Calculations on Cd8Cu3Hg6La2 [R-3m] with r²SCAN yield a heat of formation of -0.18 eV/atom.
With HSE06, we obtain for Hf2Ir2BiAs [P-4m2] a calculated band gap of 0.12 eV.
Calculations on GeLiPdRh [Pnma] with r²SCAN yield a heat of formation of -0.62 eV/atom.
Calculations on Cu2MoTe4 [I-42m] with r²SCAN yield a magnetic moment of 0.00 Bohr magnetons per atom.
With r2SCAN, of the electrons alone, at long wavelengths, we obtain for NaAlF4 [Cmcm] a birefringence of 0.005 and a refractive index of 1.353.
Calculations on LiPdH [P4/mmm] with r²SCAN yield a V/N of 10.1 A^3/atom.
With r²SCAN, we obtain for Cs2F5In [Cmmm] a V/N of 21.5 A^3/atom.
Calculations on GaLi2Zn [R-3m] with r2SCAN+rVV10 yield a V/N of 14.1 A^3/atom.
With r2SCAN+rVV10, we obtain for Ge2HI [P3m1] a magnetic moment of 0.00 Bohr magnetons per atom.
With r2SCAN+rVV10, we obtain for GeNiSc [Pnma] a V/N of 15.3 A^3/atom.
With Boltzmann equation in PET-MAD, on a structure that the potential relaxed and DFT didn't, we obtain for KLaSe2 [Fd-3m] (temperature: 300) an average phonon thermal conductivity at room temperature from Boltzmann transport with an ML potential of 2.16 W/(m·K), a phonon thermal conductivity in the direction of highest conductivity at room temperature from Boltzmann transport calculations with an ML potential of 2.16 W/(m·K), a κ_L along the lowest-κ direction at room temperature (MLIP, BTE) of 2.16 W/(m·K), a κ_L,max/κ_L,min at room temperature (MLIP, BTE) of 1.00, a Tr(κ_L)/3 of the isotope-pure crystal at room temperature from the phonon Boltzmann equation with an ML interatomic potential of 2.19 W/(m·K) and a MLIP-predicted mean relative line width of the phonon modes at room temperature from the Peierls-Boltzmann equation of 1.3 %.
With r2SCAN+rVV10, we obtain for ClF6O2Sb [Cmm2] a density of 3.56 g/cm3, an energy above the lowest-energy combination of other phases of -23 meV atom⁻¹ and a crystal binding energy relative to isolated atoms of 3.17 eV/atom.
With r²SCAN, we obtain for Al2BaS4 [Cccm] a largest principal value of the r2SCAN BTE lattice thermal conductivity tensor at room temperature of 9.87 W/(m·K), a phonon MFP at 50% of cumulative κ_L at room temperature from the Boltzmann transport equation with r2SCAN of 20.4 nm, an isotropic average of the lattice thermal conductivity tensor at room temperature without isotopic disorder (phonon Boltzmann equation, r2SCAN meta-GGA) of 4.95 W/(m·K) and a r2SCAN BTE 4ph share of heat-carrying phonon scattering at room temperature of 8 %.
With a calculation of effective masses (r2SCAN on HSE06's structure, without spin-orbit coupling), we obtain for Mg3O4Zn [Pm-3m] a hole effective mass in the lightest direction of 0.92 m0, a highest hole effective mass in any crystal direction of 0.92 m0, a VB1–VB2 splitting at the VBM of 1.85 eV, a minimum energy separation to the next conduction band for states near the CBM of 3.91 eV and a smallest energy separation to the next band among states near the valence band maximum of 0.00 eV.
Calculations on BaPtSb [P-6m2] with r2SCAN+rVV10 yield a plasma energy (minimum over polarisation directions) of 1.66 eV, a total solar absorptance of a smooth, flat surface of 51 %, a LSPR quality factor −ε′/ε″ (λ = 633 nm) of 0.43, a spectral reflectance at 633 nm of 53 %, a daylight transmittance at a film thickness of 10 nm of 55 % and a polarised reflectance contrast ΔR at 633 nm of 39 points.
Calculations on Fe3Pd [Fm-3m] with GGA-PBE yield a calculated band gap of 0.00 eV.
Calculations on HfN3NaZr [C2/m] with HSE06 yield a calculated smallest direct band-gap energy E_g,dir of 1.86 eV.
Calculations on PPoY2 [R-3m] with r²SCAN yield an electron-phonon resistivity at 300 K of 33.3 micro-ohm cm.
With HSE06, we obtain for B3BiO6 [R3] a V/N of 12.5 A^3/atom. Measurements on B3BiO6 (C2) find a volume of 11.13 Å³/atom (diffraction).
With GGA-PBEsol, we obtain for Bi2PbS4 [R-3m] an optical permittivity ε_opt of 14.60, a frequency of the lowest-lying optic mode at the zone centre of 32 1/cm and a maximum zone-center phonon frequency with LO-TO splitting of 250 1/cm.
Calculations on cubic MgO6Pb2Te with r²SCAN yield a density of 8.64 g/cm3, an energy above the lowest-energy combination of other phases of 6 meV atom⁻¹ and a crystal binding energy relative to isolated atoms of 4.28 eV/atom.
Calculations on BeC5La [Amm2] with r²SCAN yield a density of 4.26 g/cm3, a crystal binding energy relative to isolated atoms of 6.53 eV/atom and a DOS at the Fermi level of 0.238 per eV per atom.
Calculations on Cu2Mg6Pd [I4/mmm] with r²SCAN yield a V/N of 17.6 A^3/atom.
Calculations on BaCu2Sb2 [P4/nmm] with r²SCAN yield a total solar absorptance of a smooth, flat surface of 50 %, a LSPR quality factor −ε′/ε″ (λ = 555 nm) of 0.00, a spectral reflectance at 555 nm of 39 %, a daylight transmittance at a film thickness of 10 nm of 34 %, a polarised reflectance contrast ΔR at 555 nm of 10 points and an intermediate principal plasma energy normalized to the largest of 1.